First-principles data

At the HISS level, a (0 1 0) slab of orthorhombic Ba<sub>3</sub>Al<sub>4</sub> (Immm, no. 71) (12.7 Å film) (remark: doubtful: it includes the strain energy of another functional's geometry) shows a surface energy of 0.7 J/m2.
According to vdW-DF3-opt2, tetragonal Sc<sub>6</sub>Al<sub>2</sub>CN (I4/mmm, no. 139) has a density of states within about 0.4 eV of the Fermi level of 0.364 states/eV per atom.
According to PBEsol+SOC, tetragonal La<sub>3</sub>Fe<sub>2</sub>B<sub>2</sub>N<sub>3</sub> (I4/mmm, no. 139) has a density of states within about 0.2 eV of the Fermi level of 0.359 states/eV per atom, a largest spin moment on one atom of 1.671 μB and a largest orbital moment on one atom, in size of 0.059 μB.
According to r2SCAN+rVV10, a Zn-for-Sn substitution (ZnSn) (site 1 of 2) in orthorhombic Mn<sub>2</sub>FeSn<sub>3</sub> (Cmmm, no. 65) (1 in 18) (remark: doubtful: it includes the strain energy of another functional's geometry) has a substitution energy of 0.6 eV.
According to optB88-vdW, rhombohedral VSn<sub>2</sub>Se<sub>6</sub> (R-3, no. 148) (remark: doubtful: the cells may differ in a second way, such as a distortion that only some of them made, so their differences needn't come from the stated change) has a density of states within about 0.2 eV of the Fermi level of 0.500 states/eV per atom.
According to DFT-LDA, a (1 0 1) slab of tetragonal RuCuAl<sub>4</sub> (P4/mmm, no. 123) (13.4 Å film) has a work function of 4.5 eV.
According to r2SCAN meta-GGA, hexagonal NbCoGe (P6<sub>3</sub>mc, no. 186) has a formation energy of -0.4 eV/atom.
According to PET-OMAD-S (machine-learned potential), a (0 1 0) slab of orthorhombic RuB (Immm, no. 71) (4.9 Å film) has a surface energy of 3.3 J/m2.
At the r2SCAN meta-GGA level, a neutral vacant Pd site (VPd) (site 5 of 6) in tetragonal Pd<sub>15</sub>CuIn<sub>4</sub> (P4/mmm, no. 123) (40-atom cell, from the pure elements) shows a formation energy of 1.1 eV.
According to r2SCAN+D3(BJ), a Sn-for-In substitution (SnIn) in tetragonal Nb<sub>2</sub>Ir<sub>2</sub>In (P4/mbm, no. 127) (1 in 6) has a density of states within about 0.4 eV of the Fermi level of 0.482 states/eV per atom.
According to HSE06 hybrid DFT, an In-for-Zn substitution (InZn) in cubic Ti<sub>2</sub>PdZn (F-43m, no. 216) (1 in 8) has a density of states within about 0.4 eV of the Fermi level of 0.570 states/eV per atom, a spin polarisation near the Fermi level of 31.29 %, a net spin moment of the cell of 21.98 μB and a largest spin moment on one atom of 1.381 μB.
At the r2SCAN meta-GGA level, triclinic PbCdSn<sub>2</sub>Se<sub>4</sub> (P-1, no. 2) shows a lattice constant a of 4.246 Å, a lattice constant b of 7.292 Å and a lattice constant c of 7.409 Å.
According to HSE06 hybrid DFT, NaTl3Br4 (Cmmm) (remark: doubtful: it includes the strain energy of another functional's geometry) has a formation energy of -1.2 eV/atom.
At the DFT-LDA level, Hf3Rh2PdGaAl2 (Amm2) shows a density of states within about 0.2 eV of the Fermi level of 0.489 states/eV per atom.
According to PET-MAD-S 1.6 (machine-learned potential), trigonal Ra<sub>4</sub>Mg<sub>4</sub>Sb<sub>3</sub>PH<sub>4</sub> (P3m1, no. 156) has an elastic Debye temperature of 200.5 K.
According to r2SCAN meta-GGA, a (11-20) slab of hexagonal ZrCuGa (P-6m2, no. 187) (10.4 Å film) has a mean distance to the nearest neighbour of 2.540 Å, a distance between the film's outermost nuclei of 8.564 Å and a shortest distance between two atoms of 2.398 Å.
At the GGA-PBEsol level, Sr3CaO12 (C2) shows a volume of 14 Å³/atom.
At the HSE06 hybrid DFT level, rosiaite (PbSb<sub>2</sub>O<sub>6</sub>) shows a computed band gap of 3.4 eV. When PbSb2O6 (P-31m) is measured, the band gap is 3.54 eV (powder, UV-vis diffuse reflectance).
At the DFT-LDA level, monoclinic ScSbSeTe<sub>2</sub> (C2/m, no. 12) shows a density of states within about 0.4 eV of the Fermi level of 0.207 states/eV per atom.
According to HSE06 hybrid DFT, cubic HfNiPdSn (F-43m, no. 216) has a computed band gap of 0.0 eV.
At the r2SCAN+rVV10 level, In substituting for Sn (next to 6 S) in ZrSnS2Te2 (P3m1) (1 in 8) shows a substitution energy of -0.6 eV.
At the vdW-DF3-opt2 level, cubic ordered Mg<sub>0.25</sub>Hg<sub>0.75</sub>Se (P-43m, no. 215) shows a computed gap between filled and empty levels of 0.000 eV.
According to rVV10, a (1 1 1) slab of cubic ScRh<sub>3</sub> (Pm-3m, no. 221) (9.0 Å film) (remark: doubtful: it includes the strain energy of another functional's geometry) has a surface energy of 2.0 J/m2.
At the HSE12s level, the (11-20) surface of NiCu5 (P-3m1) (5.0 Å film) (remark: doubtful) shows a work function of 4.2 eV.